Formula & Symmetry & System & measured & Functional & Remark & Top optical phonon [cm-1] \\
\hline
BaSe$_3$ & P$\bar{4}$2$_1$m, no. 113 & +2.25% biaxial strain in the (001) plane, other dimensions held & - & r²SCAN & without LO-TO splitting & 249 \\
Ga$_2$SeS & P$\bar{6}$m2, no. 187 & - & GaSe0.5S0.5 (alloy, layered hexagonal, P63/mmc): highest zone-centre phonon 340 cm⁻¹ (Raman spectroscopy) & PBE+D3(BJ) & without LO-TO splitting & 340 \\
GaAlP$_2$ & R3m, no. 160 & +1.2% shear strain between [0001] and [1-100] & - & GFN1-xTB (tight binding) & without LO-TO splitting & 396 \\
α-quartz SiO$_2$ & - & -1% biaxial strain in the (0001) plane & unstrained SiO2 (P3221): highest zone-centre phonon 1157 cm⁻¹ (1.5 K, infrared reflectivity fit) & GGA-PBE & without LO-TO splitting & 1134 \\
hexagonal diamond Sn & - & - & Sn (β-Sn, I41/amd): highest zone-centre phonon 132.5 cm⁻¹ (Γ5 mode, neutron scattering) & GGA-PBEsol & without LO-TO splitting & 188 \\
Ba$_2$Pd$_4$PSb$_3$ & P4mm, no. 99 & - & - & PET-OMat-S (machine-learned potential) & without LO-TO splitting & 260 \\
PbLi$_2$Sn & Fm$\bar{3}$m, no. 225 & - & - & GGA-PBE & without LO-TO splitting & 254 \\
CsCl & P63/mmc & - & CsCl (Pm-3m): highest zone-centre phonon 101 cm⁻¹ (film, far-infrared transmission) & GGA-PBEsol & without LO-TO splitting & 108 \\
MnFe$_2$Co$_3$Ni$_6$ & Pmm2, no. 25 & - & - & MACE-MPA-0 (machine-learned potential) & without LO-TO splitting & 259 \\
B4 MgO & - & -2% biaxial strain in the (10-10) plane & unstrained MgO (rocksalt, Fm-3m): highest zone-centre phonon 396 cm⁻¹ (single crystal, 300 K, infrared spectroscopic ellipsometry) & rigid-ion Morse (force field) & without LO-TO splitting & 614 \\
Cd7Pb & P4/mmm & - & - & GGA-PBE & without LO-TO splitting & 128 \\
1T-HfSe$_2$ & P$\bar{3}$m1, no. 164 & -2% biaxial strain in the (0001) plane & - & PET-MAD-S 1.6+D3(BJ) (machine-learned potential) & without LO-TO splitting & 241 \\
ZnAl & R$\bar{3}$m, no. 166 & +1% biaxial strain in the (0001) plane & - & PET-OMAD-S (machine-learned potential) & without LO-TO splitting & 295 \\
InY$_2$AlN$_4$ & P$\bar{4}$m2, no. 115 & - & - & PET-OMat-S (machine-learned potential) & without LO-TO splitting & 602 \\
Au2PdIn & P4/mmm & -2% biaxial strain in the (001) plane & - & PET-MAD-S 1.6 (machine-learned potential) & without LO-TO splitting & 168 \\
PbSiP$_2$ & R3m, no. 160 & at 4 GPa & - & PBE+D3(BJ) & doubtful: the k-mesh, or the interpolation on it, may be too coarse; without LO-TO splitting & 544 \\
Hg$_2$SeTe & P$\bar{4}$m2, no. 115 & - & - & GGA-PBE & without LO-TO splitting & 135 \\
B2 RuAl & Pm$\bar{3}$m, no. 221 & +2% uniaxial strain along [111] & - & GGA-PBEsol & without LO-TO splitting & 327 \\
NbSe$_2$ & - & 2D sheet & - & vdW-DF2 & without LO-TO splitting & 258 \\
GeSi$_3$ & R3m, no. 160 & +2% biaxial strain in the (0001) plane & Si0.75Ge0.25 (diamond-type random alloy, Fd-3m): highest zone-centre phonon 502 cm⁻¹ (film, 300 K, Raman scattering) & r²SCAN & without LO-TO splitting & 483 \\
Ag$_2$SiF$_6$ & Fm$\bar{3}$m, no. 225 & - & - & PBEsol+D3 & without LO-TO splitting & 716 \\
ScSbSe2Te & R3m & - & - & PET-OMat-S+D3(BJ) (machine-learned potential) & without LO-TO splitting & 249 \\
CoNiSi$_4$ & P4/mmm, no. 123 & +2% biaxial strain in the (001) plane, other dimensions held & - & GGA-PBEsol & without LO-TO splitting & 411 \\
MoSSe & - & 2D sheet, -2% biaxial strain in its plane & - & GGA-PBEsol & without LO-TO splitting & 435 \\
ScZrPd$_4$ & F$\bar{4}$3m, no. 216 & - & - & PET-OMat-S (machine-learned potential) & without LO-TO splitting & 305 \\
cubic SrF2 & Fm-3m & - & highest zone-centre phonon 383 cm⁻¹ (fluorite, 300 K) & GGA-PBEsol & without LO-TO splitting & 283 \\
rock-salt TiC & Fm-3m & at 5 GPa & - & AM05 & without LO-TO splitting & 562 \\
ScAlO$_3$ & C2/m, no. 12 & - & - & GGA-PBEsol & without LO-TO splitting & 772 \\
SiZrO$_4$ & I$\bar{4}$m2, no. 119 & -3.6% biaxial strain in the (001) plane, other dimensions held & unstrained SiZrO4 (zircon, tetragonal, I41/amd): highest zone-centre phonon 1008 cm⁻¹ (Raman spectroscopy) & rigid-ion Morse (force field) & doubtful: it relaxed to a cell whose proportions differ from the given one's by over 8%; without LO-TO splitting & 1174 \\
VW$_3$ & Cmmm, no. 65 & +2.4% biaxial strain in the (010) plane & - & PET-OMAD-S (machine-learned potential) & without LO-TO splitting & 255 \\
HfTi$_2$VO$_8$ & Pmmm, no. 47 & - & - & CHGNet 0.3.0 (machine-learned potential) & without LO-TO splitting & 798 \\
cubic VC & - & at 10 GPa & - & LDA & without LO-TO splitting & 608 \\